First-principles data

tetragonal Ga1 In1 Mg5 in P4/mmm was studied in SCAN+rVV10, where its computed VBM–CBM gap equals 0.00 eV.
orthorhombic P2 Sc3 Se1 in Immm was studied in DFT (PBEsol) (remark: without LO-TO splitting), where its highest Γ-point phonon frequency equals 341 1/cm.
monoclinic Hg1 Pb1 S2 in Cm was studied in DFT (r2SCAN) (remark: without LO-TO splitting), where its highest Γ-point phonon frequency equals 286 1/cm.
orthorhombic Pd1 Ta1 in Pmma was studied in DFT (r2SCAN), where its frequency of the lowest Γ-point optical mode (negative values denote imaginary frequencies) equals 19.85 1/cm.
hexagonal Cu2 La1 Ni3 in P6/mmm (-1.2% biaxial strain in the (0001) plane) was studied in HISS, where its mean density of states in a window of roughly ±0.2 eV centred on E_F equals 0.277 states/eV per atom, its E(ε) − E(0) equals 3.331 meV atom⁻¹ and its mean in-plane stress σ_∥ (positive = tensile) equals -3.223 GPa.
CsKGaInCl6 in R3 was studied in DFT (r2SCAN), where its hole effective mass (harmonic mean over directions) equals 0.987 m_0.
monoclinic S1 Se1 Zr1 in P21/m was studied in r2SCAN+rVV10, where its computed VBM–CBM gap equals 0.86 eV. Experiment gives S1 Se1 Zr1 (alloy, P-3m1) a band gap of 1.32 eV (optical absorption).
Ba4Sr2Te5S in Cm was studied in PBEsol+D3(BJ), where its computed VBM–CBM gap equals 1.53 eV.
Li2LuO6I in R-3 (at 8 GPa) was studied in DFT (LDA), where its direction-averaged optical dielectric constant equals 3.783, its directionally averaged long-wavelength refractive index equals 1.945 and its linear birefringence (e-ray index minus o-ray index) equals 0.039.
Within DFT (r2SCAN), orthorhombic Hf2 O8 Ti1 Zr1 in Cmm2 (-1.2% biaxial strain in the (001) plane) is found to have a computed direct gap E_g,dir of 3.044 eV.
Within DFT (r2SCAN), tetragonal B1 Li2 N2 Rb1 in I4/mmm is found to have a hole effective mass (harmonic mean over directions) of 1.324 m_0.
trigonal Ag2 B1 in P-3m1 was studied in DFT (r2SCAN), where its mean density of states in a window of roughly ±0.2 eV centred on E_F equals 0.244 states/eV per atom, its unscreened plasma energy averaged over polarisation directions equals 7.654 eV, its bare in-plane plasma frequency ω_p,ab equals 8.333 eV, its intraband plasma energy for polarisation parallel to the c axis equals 6.072 eV, its product of resistivity and electron mean free path, averaged over directions equals 9.738 10⁻¹⁶ Ω m² and its in-plane ρ_0 × λ (⊥ c) equals 7.975 10⁻¹⁶ Ω m².
Within DFT (r2SCAN), rhombohedral Co3 Pd1 Si4 in R3 is found to have a ΔH_f of -0.38 eV per atom.
Rh2PdZn3 in P4/mmm (+1% biaxial strain in the (100) plane, other dimensions held) was studied in DFT (r2SCAN), where its mean density of states in a window of roughly ±0.2 eV centred on E_F equals 0.376 states/eV per atom, its E(ε) − E(0) equals 3.208 meV atom⁻¹ and its mean in-plane stress σ_∥ (positive = tensile) equals 3.721 GPa.
tetragonal Pt2 Sc1 Zn1 in I4/mmm was studied in vdW-DF-cx, where its computed VBM–CBM gap equals 0.00 eV.
hexagonal Pb1 Te1 in P63/mmc (-0.8% uniaxial strain along [11-20]) was studied in GAM, where its E(ε) − E(0) equals 0.318 meV atom⁻¹ and its uniaxial stress σ (positive in tension) equals -0.269 GPa.
Within MACE-MPA-0 (machine-learned potential), tetragonal Hf1 P2 Sc1 Ti2 in P4mm is found to have a maximum zone-centre phonon frequency ω_max of the modelled cell of 345.8 1/cm and a ScTiP–HfTiP mixing energy (P4/nmm endmembers as reference) of 5.268 meV atom⁻¹.
rhombohedral Al3 As2 In4 Sb5 in R3m (+2% uniaxial strain along [0001]) was studied in MACE-MPA-0 (machine-learned potential), where its E(ε) − E(0) equals 2.768 meV atom⁻¹ and its uniaxial stress σ (positive in tension) equals 1.400 GPa.
hexagonal Al1 C1 W2 in P63/mmc (-2.25% biaxial strain in the (10-10) plane) was studied in DFT (PBEsol), where its mean density of states in a window of roughly ±0.2 eV centred on E_F equals 0.558 states/eV per atom, its E(ε) − E(0) equals 17.82 meV atom⁻¹ and its mean in-plane stress σ_∥ (positive = tensile) equals -10.05 GPa.
Within DFT (PBEsol), RuSn2 in I4/mcm (+2% biaxial strain in the (110) plane) is found to have a computed VBM–CBM gap of 0.00 eV.
GdCuMnGe2 in I-4m2 (-2.4% biaxial strain in the (100) plane) was studied in SevenNet-l3i5 (machine-learned potential), where its mean atomic volume equals 17.1 A^3/atom.
orthorhombic Ag1 Cs1 Mg1 Se2 in Cmme was studied in DFT (r2SCAN), where its calculated density equals 4.599 g/cc, its mean nearest-neighbour distance equals 2.755 angstrom, its lattice parameter along the a axis equals 6.411 angstrom, its lattice constant b equals 14.74 angstrom, its unit cell dimension c equals 6.466 angstrom and its mean Se-site bond distance (CN = 3) equals 2.560 angstrom.
Within r2SCAN+D3(BJ), triclinic Al1 Na1 P2 S5 Se1 in P1 (remark: doubtful) is found to have a hole effective mass (harmonic mean over directions) of 1.404 m_0.
orthorhombic Ga2 O3 in Pnnm was studied in DFT (PBEsol), where its mean atomic volume equals 14.6 A^3/atom. Experimentally, Ga2 O3 (C2/m) has a volume of 10.44 Å³/atom (273 K, diffraction).